formula	space group	case	method	remark	result	experimental value
Sr2MnReO6	Fm-3m	-	rSCAN	doubtful	net magnetic moment 0.17 μB/atom	Sr2MnReO6 (double perovskite, P21/c): saturation moment per atom = 0.28 μB (4.2 K, at 5 T)
HFeO2	P-1	at 2 GPa	GGA-PBEsol	-	computed band gap 0.33 eV	-
GaN	P-6m2	-	r2SCAN+rVV10	-	volume 13.1 Å³/atom	GaN (P63mc): volume = 11.52 Å³/atom (diffraction)
beta-quartz SiO2	-	-1% axial strain in the [0001] direction	non-SCC DFTB (tight binding)	-	volume 13.0 Å³/atom	unstrained SiO2 (P6222): volume = 13.23 Å³/atom (diffraction)
Ta4NiS8	P-3m1	-	MACE-MPA-0 (machine-learned potential)	doubtful: it includes the strain energy of another functional's geometry	formation energy -0.95 eV/atom	-
SbCrF7	P21/m	-	r²SCAN	-	largest spin moment on one atom 3.710 μB	-
FePtNi	P3m1	biaxially strained by -0.5% in the (0001) plane	GGA-PBE	-	net magnetic moment 1.24 μB/atom	-
Mo3AlC2 MAX phase	-	biaxially strained by +2.4% in the (0001) plane	LDA	-	density of states within about 0.4 eV of the Fermi level 0.699 states/eV per atom; energy relative to the unstrained cell 16.03 meV/atom; mean in-plane stress, positive in tension 8.611 GPa	-
ordered SnS1.5Se0.5	P3m1	-	optB88-vdW	-	hole mass (harmonic mean over directions) 0.599 m_e	-
AgAlO2	P6_3/mmc	biaxially strained by +4.5% in the (0001) plane	GGA-PBEsol	-	computed smallest direct gap 2.697 eV	-
BaSnHf2O6	P4/mmm	-	r²SCAN	doubtful	hole mass (harmonic mean over directions) 0.863 m_e	-
TaW2N3	R32	ε_biax = +3% in the (0001) plane, all other strains zero	LDA	-	density of states within about 0.2 eV of the Fermi level 0.505 states/eV per atom	-